First-principles data

Within r2SCAN+rVV10, BiAuS2 in Cm is found to have a volume per atom of 24.3 Å³/atom. Within r2SCAN+rVV10, Y6BiAs3Se2 in #12 is found to have an E_f of -1.82 eV/atom. Ba2ThMoO6 in #87 was studied in r2SCAN+U, where its calculated band gap equals 1.35 eV. Within HSE, AgCoRuF6 in #163 is found to have a calculated band gap of 2.71 eV. When USbTe (P4/nmm) is measured, the saturation moment per atom is 0.64 μB (5 K, spontaneous moment from easy-axis magnetisation). USbTe in #129 was studied in r2SCAN+rVV10, where its net magnetization equals 0.91 μB/atom. Ti3CN2 in #71 was studied in r²SCAN, where its elastic tensor component C44 equals 201 GPa, its elastic tensor component C55 equals 212 GPa and its elastic tensor component C66 equals 202 GPa. Within r²SCAN, Ta4Fe5Zn in #123 is found to have an avg. Bader vol. (Ta) of 14.5 Å3, an avg. Bader vol. (Fe) of 13.7 Å3 and an avg. Bader vol. (Zn) of 12.8 Å3. SrCa2B18 in #123 was studied in r²SCAN, where its shear modulus μ equals 100 GPa, its Young's modulus equals 248 GPa, its Poisson's ratio σ equals 0.23, its crystallographic density Dx equals 2.80 g/cc, its incompressibility K equals 155 GPa and its elastic anisotropy (universal index) equals 2.6. Within HSE, Ba2MgFe2B2P4O18 in #1 is found to have a largest magnitude of the magnetisation integrated over one Fe-centred atomic sphere of 3.41 Bohr magnetons. Within r²SCAN, La4N3S in #166 is found to have an avg. Bader vol. (La) of 20.8 Å3, an avg. Bader vol. (N) of 17.3 Å3 and an avg. Bader vol. (S) of 27.0 Å3. Within r²SCAN, Mg3In3Sn2 in #47 is found to have a density of states at the Fermi energy including spin-orbit interaction of 0.39 per eV per atom. FeNi5Sb in #123 was studied in r²SCAN, where its density of states at the Fermi energy including spin-orbit interaction equals 0.61 per eV per atom. Within r²SCAN, Ta2Cr3Ge in #166 is found to have a CIE L* of 81, an a* of 0.00, a color parameter b* of 2 and a C* (CIELAB color) of 2. SmTl3 in #221 was studied in r²SCAN, where its ε″ (interband, 3 eV) equals 11 and its ε″ (interband, 5 eV) equals 5.7. La3RuAl3Ge2 in #189 was studied in r²SCAN, where its volume per atom equals 22.6 Å³/atom. C11H8BrNO3 in #2 was studied in HSE, where its calculated Eg (direct) equals 2.60 eV and its calculated band gap with SOC equals 2.59 eV.